First-principles data

Task: estimate the r²SCAN result for Nb₂TaC₃ (#71).
Answer: density of states within about 0.2 eV of the Fermi energy 0.314 states/eV per atom

Q: What does MACE-MPA-0 (machine-learned potential) give for ZrVSe4 (Pc)?
A: The bulk modulus B_0 is 39 GPa.

Q: What does PBEsol give for a substitutional Zr impurity at the Nb site (Zr_Nb) in ordered Ta₀.₅Nb₀.₅Al₃ (#65) (in-plane biaxial strain of -0.75%, (010)-oriented ({001} in the tetragonal setting), 1 of 4 sites doped)?
A: The density of states within about 0.4 eV of the Fermi energy is 0.195 states/eV per atom.

Q: What does r²SCAN give for the Ru₃Mo (0001) surface (#194) (12.9 Å thick film)?
A: The density of states within about 0.2 eV of the Fermi energy is 0.888 states/eV per atom.

Q: What does PBE+D3(BJ) give for W₃TaS₈ (#8)?
A: The mean atomic volume is 17.5 Å^3/atom.

Q: What does RPBE give for ordered Sn₀.₂₅Si₀.₇₅ (#51) (remark: doubtful: it includes the strain energy of another functional's geometry)?
A: The formation energy per atom is 0.13 eV atom⁻¹.

Q: What does PBEsol give for the TiHfN (100) surface (#65) (10.4 Å thick film)?
A: The surface energy γ is 2.31 J/m2.

Q: What does rVV10 give for a neutral vacant Se site (Va_Se) (site 4 of 4) in PtSn₃Se₈ (#164) (supercell size: 36 atoms, reference: pure elements)?
A: The defect formation enthalpy ΔH_f is 0.99 eV.

Q: What does HSE06 give for a free-standing 2D crystal of Bi₂Sb₂SeSTe₄ (remark: doubtful: it includes the strain energy of another functional's geometry)?
A: The ΔE_mix vs. isostructural 2D BiSbSeTe₂ and 2D BiSbSTe₂ is 0.429 meV per atom.

Task: estimate the HSE06@PBE result for the chalcopyrite silver indium telluride (110) surface (9.3 Å thick film).
Answer: valence band maximum below the vacuum level 5.66 eV

Experiment gives undoped AgI (phase not stated) a band gap of 2.8 eV (298 K).
Q: What does GFN1-xTB (tight binding) give for a substitutional Te impurity at the I site (Te_I) in AgI (silver iodide) (#139) (-0.8% biaxial strain in the (001) plane, 1/16 doping)?
A: The theoretical largest gap near E_F is 1.107 eV and the theoretical E_gap (HOMO-LUMO) is 0.000 eV.

Task: estimate the PBEsol result for the ordered Sc₀.₅Al₀.₅N (112̄0) surface (#156) (6.7 Å thick film).
Answer: theoretical energy gap 2.24 eV

Task: estimate the LAK result for a substitutional In impurity at the Sn site (In_Sn) in SnMg₂GeO₆ (#146) (1/4 substitution).
Answer: total spin magnetic moment of the cell 1 Bohr magnetons and largest local magnetic moment (spin contribution) 0.160 Bohr magnetons

Task: estimate the PBEsol result for ordered W₀.₅Mo₀.₅Te₂ (#8).
Answer: theoretical E_g (direct) 0.924 eV

Task: estimate the PBEsol result for the Mo₂WSi₆ (001) surface (#21) (13.2 Å thick film).
Answer: surface energy γ 2.22 J/m2

Q: What does PBE give for the monoclinic GaInO₃ (001) surface (11.9 Å thick film)?
A: The nearest-neighbor distance averaged over all atoms is 1.915 Å, the film thickness (nucleus to nucleus) is 10.94 Å and the min. internuclear distance is 1.834 Å.

In the lab, SiS2 (I-42d) shows a volume of 21.34 Å³/atom (diffraction).
Q: What does SevenNet-l3i5 (machine-learned potential) give for tetragonal silicon disulfide?
A: The mean atomic volume is 23.3 Å^3/atom.

Task: estimate the LDA result for OsFe3C4 (R3).
Answer: mean atomic volume 8.6 Å^3/atom

Q: What does PET-OMat-S (machine-learned potential) give for Pb₃SiSn₄ (#8)?
A: The mean atomic volume is 37.0 Å^3/atom.

Q: What does PBEsol give for the Bi₃SbSe₃Te₃ (010) surface (#8) (6.3 Å thick film)?
A: The nearest-neighbor distance averaged over all atoms is 2.764 Å, the film thickness (nucleus to nucleus) is 5.998 Å and the min. internuclear distance is 2.585 Å.

In the lab, Au (fcc, Fm-3m) shows a mean surface energy of 1.4 J/m² (solid surface tension).
Q: What does MACE-MPA-0 (machine-learned potential) give for the (0001) surface of 4H-Au (P63/mmc) (12.0 Å film)?
A: The surface energy γ is 0.66 J/m2.

Q: What does SevenNet-0 (machine-learned potential) give for GaAlSc₈N₁₀ (#2)?
A: The shear sound speed (polycrystalline) is 4.928 km s⁻¹ and the Debye temperature derived from elastic moduli is 734.2 K.

Task: estimate the PBE result for a neutral vanadium-on-Si antisite defect (next to 4 Sc, 2 Si and 3 V) in VScSi₂ (#31) (32 atoms per supercell) (remark: doubtful).
Answer: total spin magnetic moment of the cell 0.085 Bohr magnetons and largest local magnetic moment (spin contribution) 0.020 Bohr magnetons

Task: estimate the LDA result for the VTaF (010) surface (#8) (4.6 Å thick film).
Answer: nearest-neighbor distance averaged over all atoms 2.066 Å, film thickness (nucleus to nucleus) 4.358 Å and min. internuclear distance 2.001 Å

Task: estimate the r2SCAN+D3(BJ) result for the (10-10) surface of wurtzite AlAs (P63mc) (10.5 Å film) (remark: doubtful: it includes the strain energy of another functional's geometry).
Answer: surface energy γ 0.89 J/m2

Task: estimate the r2SCAN+rVV10 result for the (110) surface of ZnSnSb2 (I-42d) (8.9 Å film).
Answer: valence band maximum below the vacuum level 4.70 eV

Task: estimate the SevenNet-l3i5 (machine-learned potential) result for NbHfC₂ (#59).
Answer: softest optical mode frequency at q = 0 (negative if unstable) 82.51 cm-1

Task: estimate the WC result for the AlBN₂ (112̄0) surface (#156) (5.7 Å thick film) (remark: doubtful: it includes the strain energy of another functional's geometry).
Answer: surface energy γ 0.78 J/m2

Task: estimate the HSE06@PBE result for the NaCl-type magnesium selenide (001) surface (10.9 Å thick film).
Answer: CBM depth below vacuum 2.99 eV

Q: What does PBEsol give for Ni₄CaSrAs₄ (#12)?
A: The formation energy per atom is -0.68 eV atom⁻¹.

Measurements on NbN (phase not stated) find a work function of 3.92 eV.
Q: What does PBEsol give for the WC-type niobium nitride (112̄0) surface (4.4 Å thick film)?
A: The vacuum work function is 3.88 eV.

Q: What does PBEsol give for GaIn₂AsP₂ (#99)?
A: The density of states within about 0.4 eV of the Fermi energy is 0.380 states/eV per atom.